Computed values

According to GW (G0W0@PBE), ScAlBN₃ in #156 has a theoretical E_g (direct) of 4.012 eV.
At the LDA level, SrScGeH in #187 shows an average volume per atom of 19.5 A^3/atom.
Experimentally, TiO2 (P42/mnm) at ambient pressure has a volume of 10.39 Å³/atom (diffraction). At the MACE-MPA-0 (machine-learned potential) level, titanium(IV) oxide-II (at 6 gigapascals) shows an average volume per atom of 10.3 A^3/atom.
At the PET-OMat-S (machine-learned potential) level, Mn₃FeGe₄ in #146 (at 4 gigapascals) shows an average volume per atom of 13.0 A^3/atom.
At the SevenNet-0 (machine-learned potential) level, BaGd in #221 shows an average volume per atom of 45.8 A^3/atom.
At the GGA-PBEsol level, Cd₃BeS₂Se₂ in #35 (remark: doubtful) shows a harmonic mean of the directional hole effective masses of 0.915 m_e.
According to GGA-PBEsol, La2ScAlO6 in P4/mmm (at 5 GPa) has a (V − V_0)/V_0 of -2.470 %.
At the rSCAN level, a sheet of V2Te3S shows a highest spin magnetic moment among all atomic sites of 1.019 μB.
According to GW (G0W0@PBE), NaMgAs in #129 has a theoretical VBM–CBM gap of 1.74 eV.
At the r²SCAN level, Fe₇Ru in #187 (at 8 gigapascals) (remark: doubtful) shows an average volume per atom of 10.1 A^3/atom.
At the GGA-PBEsol level, ordered In₀.₁₂₅Ga₀.₆₂₅Al₀.₂₅N in #119 ((001) plane strained biaxially by +0.5%) shows a harmonic mean of the directional hole effective masses of 0.423 m_e, an energy relative to the unstrained structure of 0.400 meV atom⁻¹ and an average in-plane normal stress (+ tensile, − compressive) of 1.186 GPa.
At the GGA-PBE level, PdPt₃Ge₄ in #6 ((010) plane strained biaxially by +0.75%) shows an average DOS within approximately ±0.2 eV of the Fermi level of 0.271 states/eV per atom, an energy relative to the unstrained structure of 0.845 meV atom⁻¹ and an average in-plane normal stress (+ tensile, − compressive) of 1.252 GPa.
At the r²SCAN+SOC level, BiSbO4 in Cmmm (+1.6% biaxial strain in the (001) plane, other dimensions held) shows a harmonic mean of the directional hole effective masses of 0.712 m_e.
According to optB86b-vdW, B2 YRh in #221 (remark: without LO-TO splitting) has an ω_max(Γ) of 147 1/cm.
In experiments on TiZn2 (P63/mmc), the volume is 15.19 Å³/atom (diffraction). According to GGA-PBE, TiZn₂ in #194 has an average volume per atom of 15.2 A^3/atom.
At the GGA-PBE level, TbCoCd₄ in #189 shows an a-axis lattice constant of 10.01 Å and a lattice parameter c of 4.371 Å.